compound & space group & system & theory & remark & result & observed \\
\hline
Zr$_5$Mo & C2/m & - & r2SCAN & without LO-TO splitting & ω$_{max}$(Γ) 196 cm-1 & - \\
CuSi & Immm & at 10 GPa & HSE06 & doubtful & Fermi-surface average of v$_F$ 9.928 10⁵ m/s & - \\
Ba$_2$Se$_3$ & Cmc2$_1$ & - & WC & - & V/N 31.8 Å³ per atom & - \\
Se & R$\bar{3}$ & - & LDA (VWN) & doubtful: it includes the strain energy of another functional's geometry & relative energy E$_{rel}$ (reference: C2/c structure) -89.57 meV per atom & - \\
HfZrPd$_2$ & Pmmm & - & HISS & - & bulk modulus B 149 GPa & - \\
tetragonal AgInSe$_2$ & - & [110] axis strained by -4.5%, remaining dimensions unchanged & HSE06 & - & calculated band gap 1.01 eV & unstrained AgInSe2 (I-42d): band gap 1.24 eV (single crystal, 80 K, optical absorption edge) \\
Ca$_3$CdF$_4$Cl$_4$ & Pm & - & rVV10 & - & effective mass of electrons 0.62 m0 & - \\
K2AgLiTeSe & I212121 & - & HSE06 & - & V/N 28.2 Å³ per atom & - \\